According to PET-OMat-S (machine-learned potential), ZrSiC2 (P3m1) has an average volume per atom of 13.5 Å3/atom.
At the PBE level, monoclinic ordered In0.5Al0.5N (Cm, no. 8) shows an average volume per atom of 13.1 Å3/atom.
According to PET-OMAD-S (machine-learned potential), monoclinic PdPt3Ge2Si2 (Pm, no. 6) (-1.6% strain applied along the [100] axis) has an average volume per atom of 15.4 Å3/atom.
At the PBE level, rhombohedral IrRu (R-3m, no. 166) shows an average volume per atom of 14.1 Å3/atom.
In experiments on FeAl (Pm-3m) at ambient pressure, the volume is 12.32 Å³/atom (diffraction). According to CHGNet 0.3.0 (machine-learned potential), cubic iron monoaluminide (Pm-3m, no. 221) (at p = 2.5 GPa) has an average volume per atom of 11.6 Å3/atom.
According to r2SCAN, tetragonal niobium phosphide (I41md, no. 109) (-2% biaxial strain parallel to (001)) has an average volume per atom of 15.6 Å3/atom.
According to PBEsol, orthorhombic Al5Ag3 (Amm2, no. 38) (+1.5% strain applied along the [001] axis) has an average volume per atom of 16.3 Å3/atom.
According to LDA, trigonal ReMoSSe3 (P3m1, no. 156) (at p = 4 GPa) has an average volume per atom of 17.7 Å3/atom.
At the PBE level, tetragonal Ni9Fe2Mn (P4/mmm, no. 123) shows an average volume per atom of 11.2 Å3/atom.
At the LDA level, cubic Ni2LiS4 (Fd-3m, no. 227) shows an average volume per atom of 15.1 Å3/atom.
According to PBEsol, orthorhombic ordered FeSe0.75Te0.25 (Pmm2, no. 25) (+1% biaxial strain parallel to (001)) has an average volume per atom of 15.6 Å3/atom.
Experimentally, PtNa2O3 (Fddd) has a volume of 11.17 Å³/atom (diffraction). According to PET-MAD-S 1.6 (machine-learned potential), orthorhombic PtNa2O3 (Fddd, no. 70) has an average volume per atom of 11.1 Å3/atom.
In the lab, unstrained HfN (Fm-3m) shows a volume of 11.53 Å³/atom (diffraction). According to PW91, zincblende hafnium mononitride (-2.4% biaxial strain parallel to (001)) has an average volume per atom of 14.4 Å3/atom.
At the SevenNet-l3i5 (machine-learned potential) level, Li3Cr2Zn3 (P4mm) (+1% biaxial strain in the (001) plane) (remark: doubtful: it relaxed to a cell whose proportions differ from the given one's by over 8%) shows an average volume per atom of 15.3 Å3/atom.
According to PBE, Sr2TiRuO6 (P4/mcc) has an average volume per atom of 12.3 Å3/atom.
At the MS2 level, orthorhombic HfOHCl (Pmm2, no. 25) shows an average volume per atom of 13.6 Å3/atom.